DFT results

Within r2SCAN+D3, RhSb3 (Im-3) is found to have a bulk modulus B of 102 GPa. Measurements on it find a bulk modulus of 95 GPa (skutterudite).
vanadium metal (Im-3m) was studied in PBE, where its bulk modulus B equals 184 GPa. As measured, it has a bulk modulus of 160 GPa (298 K).
Within revPBE+D3, zinc-blende aluminum monophosphide (F-43m) is found to have a bulk modulus B of 92 GPa. As measured, it has a bulk modulus of 95 GPa.
AlCTi2 MAX phase was studied in OFR2, where its bulk modulus B equals 147 GPa. Measurements on it find a bulk modulus of 144 GPa (polycrystal, ultrasonic speeds of sound).
Within optB86b-vdW, under hydrostatic pressure, hübnerite (manganese tungsten oxide) is found to have a bulk modulus B of 130 GPa. In the lab, it shows a bulk modulus of 131 GPa (single crystal, high-pressure single-crystal diffraction of Macavei and Schulz).
hcp rhenium (P6_3/mmc) was studied in r2SCAN+D3, where its bulk modulus B equals 401 GPa. Experimentally, it has a bulk modulus of 372 GPa (hcp).
Within optB86b-vdW, akimotoite (magnesium metasilicate) (R-3) is found to have a bulk modulus B of 198 GPa. In the lab, MgSiO3 (R-3) shows a bulk modulus of 212 GPa (ilmenite, adiabatic).
Within revPBE+D3, yttrium monoaluminate (Pnma) is found to have a bulk modulus B of 196 GPa. As measured, it has a bulk modulus of 192 GPa (GdFeO3-type perovskite, isothermal, from high-pressure compression).
Within RPA, zircon-type terbium(III) phosphate (single point on the r2SCAN geometry) (remark: Reuss's bound; only a stand-in for this quantity) is found to have a bulk modulus B of 154 GPa.
GdFeO3 (Pnma) was studied in optB88-vdW, where its bulk modulus B equals 173 GPa. As measured, it has a bulk modulus of 182 GPa (GdFeO3-type perovskite, isothermal, from high-pressure compression).
Within SCAN, wurtzite cuprous hydride is found to have a bulk modulus B of 121 GPa. In the lab, CuH (P63mc) shows a bulk modulus of 72.5 GPa (298 K, DAC XRD compression).
AlZr3 (Pm-3m) was studied in r2SCAN0, where its bulk modulus B equals 106 GPa.
Within r2SCAN, Reuss's bound at 300 K, topaz-OH (Al2H2O6Si) (Pnma) is found to have a bulk modulus B of 156 GPa.
Within optB88-vdW, ytterbium(II) telluride (Fm-3m) is found to have a bulk modulus B of 41 GPa. In the lab, it shows a bulk modulus of 46 GPa.
Within SCAN, B2 thallium monobromide is found to have a bulk modulus B of 26 GPa. Experiment gives it a bulk modulus of 22.43 GPa (CsCl type, single crystal, 300 K, adiabatic, ultrasonic pulse).
B2 FeTi was studied in BLYP, where its bulk modulus B equals 179 GPa.
rock-salt NaF (Fm-3m) was studied in AM05, where its bulk modulus B equals 43 GPa. When NaF (Fm-3m) is measured, the bulk modulus is 46.7 GPa (villiaumite, isothermal, static compression).
Within rVV10, TbB4 (P4/mbm) is found to have a bulk modulus B of 179 GPa. In experiments on it, the bulk modulus is 176.1 GPa (powder, 295 K, diamond-cell XRD to 10 GPa).
Within B3LYP, L12 Cu3Au (Pm-3m) is found to have a bulk modulus B of 113 GPa. In the lab, it shows a bulk modulus of 152 GPa.
Within revPBE, BaFeSi4O10 (P4/ncc) is found to have a bulk modulus B of 76 GPa. Experimentally, it has a bulk modulus of 62 GPa (gillespite I (tetragonal), single crystal, isothermal, static compression).
CuCrO2 (R-3m) was studied in HSE06+D3, Reuss's bound, as under hydrostatic pressure, where its bulk modulus B equals 168 GPa. Experimentally, CuCrO2 (R-3m) has a bulk modulus of 156.7 GPa (powder, high-pressure X-ray diffraction).
Ca3Cr2O12Si3 (Ia-3d) was studied in RPBE, where its bulk modulus B equals 131 GPa. Measurements on it find a bulk modulus of 162 GPa (uvarovite, garnet, single crystal, 298 K, adiabatic).
Within AM05, NaCl-type lithium hydride is found to have a bulk modulus B of 35 GPa. Measurements on it find a bulk modulus of 32.35 GPa (298 K, adiabatic).
Within optB86b-vdW, CoBr2 (P-3m1) is found to have a bulk modulus B of 25 GPa. Measurements on it find a bulk modulus of 24.9 GPa.
quartz-type gallium(III) arsenate was studied in r2SCAN+rVV10, where its bulk modulus B equals 40 GPa.
Within SCAN, cubic yttrium sesquioxide (Ia-3) is found to have a bulk modulus B of 150 GPa. In the lab, it shows a bulk modulus of 145 GPa.
Within r2SCAN0, RbTi2(PO4)3 (R-3c) is found to have a bulk modulus B of 140 GPa. Experiment gives it a bulk modulus of 104 GPa (R-3c, single crystal, high-pressure single-crystal XRD).
Within HSE06+D3, Cs2AgBiCl6 double perovskite (Fm-3m) is found to have a bulk modulus B of 29 GPa.
Within optB86b-vdW, YbAs (Fm-3m) is found to have a bulk modulus B of 63 GPa. Measurements on it find a bulk modulus of 85 GPa (295 K, synchrotron powder X-ray diffraction under pressure).
orthorhombic lanthanum gallium oxide (Pnma) was studied in LAK, where its bulk modulus B equals 172 GPa. In experiments on it, the bulk modulus is 165 GPa (second-order Birch-Murnaghan fit to published V-P data).
cubic strontium difluoride was studied in r2SCAN+D4, where its bulk modulus B equals 76 GPa. When SrF2 (Fm-3m) is measured, the bulk modulus is 71.4 GPa (at 298 K, by ultrasonic pulse superposition, on a single crystal).
Within rev-vdW-DF2, hP12-WB2 (P63/mmc) is found to have a bulk modulus B of 326 GPa. In the lab, it shows a bulk modulus of 349 GPa (powder, ultrasonic).